Simulation summary

According to HSE06 with spin-orbit coupling, Ga5As3Te3 in Cm has a CBM spin splitting (HSE06) of 14 meV, a HSE06 k-linear spin-splitting coefficient at the CBM of 1.003 eV Å, a relative weight of the Rashba component in the HSE06 conduction-band-edge spin texture of 14 %, a fraction of the CBM spin texture along a single axis (HSE06) of 65 %, a HSE06-calculated overall uniaxial share of spin polarisation at the conduction band edge of 59 % and a valley splitting Δ_v of the valence band edge at the HSE06 level of 0.000 meV.
Experiment gives GaN (P63mc) a band gap of 3.34 eV. According to HSE06 with spin-orbit coupling, gallium nitride has a CBM spin splitting (HSE06) of 0.000 meV, an E_g (HSE06+SOC) of 3.24 eV, a valence-band-edge spin splitting calculated with HSE06 of 0.000 meV, a HSE06 k-linear spin-splitting coefficient at the VBM of 0.00 eV Å, a HSE06 k-linear spin-splitting coefficient at the CBM of 0.01 eV Å and an E_g^dir − E_g (HSE06+SOC) of 0.00 eV.